Simulation summary

DFT-PBE predicts that the (110) surface of LiBO2 [I-42d, tetragonal] (4.5 Å thick film) has a surface energy of 0.68 J m⁻².
PBEsol+D3 gives the (001) surface of tetragonal gamma-LiAlO2 (7.9 Å thick film) an ionization potential of 6.31 eV.
DFT-PBE gives Ti3TaSi8 [C222, orthorhombic] a DOS within ~0.4 eV of E_F of 0.285 states/eV per atom.
DFT-PBEsol gives Sc3TiN4 [Pm-3m] (remark: doubtful: it includes the strain energy of another functional's geometry) a mixing enthalpy with respect to Fm-3m ScN and Fm-3m TiN of 10.35 meV/atom.
PBE+D3(BJ) gives tetradymite-type Sb2SeTe2 a cell volume per atom of 29.7 Å^3/atom. As measured, it has a volume of 30.32 Å³/atom (302 K, diffraction).
DFT-PBE predicts that 4H-Ag has a DOS within ~0.2 eV of E_F of 0.268 states/eV per atom and an average Fermi velocity of 13.72 10⁵ m/s.
DFT (LDA) gives SnGeSi4 [Imm2, orthorhombic] a harmonic average of the effective mass of holes over crystal directions of 0.158 m0.
vdW-DF-C09 predicts that the (0001) surface of Zr3C2 [R-3c, rhombohedral] (10.7 Å thick film) (remark: doubtful: it includes the strain energy of another functional's geometry) has a surface energy of 1.49 J m⁻².
DFT-r2SCAN predicts that the (001) surface of CoPd [C2/m] (17.5 Å film) (remark: doubtful: it includes the strain energy of another functional's geometry) has a surface energy of 1.71 J m⁻².
SevenNet-0 (machine-learned potential) predicts that LaBiAl2O6 [I-42m, tetragonal] (remark: doubtful: the cell and its end members may not have kept one structure) has a mixing enthalpy with respect to I4/mcm LaAlO3 and I4/mcm BiAlO3 of 7.244 meV/atom.
MACE-MPA-0 (machine-learned potential) gives Ga2Al2SiO8 [C2/m] a K_0 of 173 GPa.
DFT-PBEsol gives Al substituting for C in Ge5C [I-4m2] (1 in 5) a substitution energy of -2.90 eV.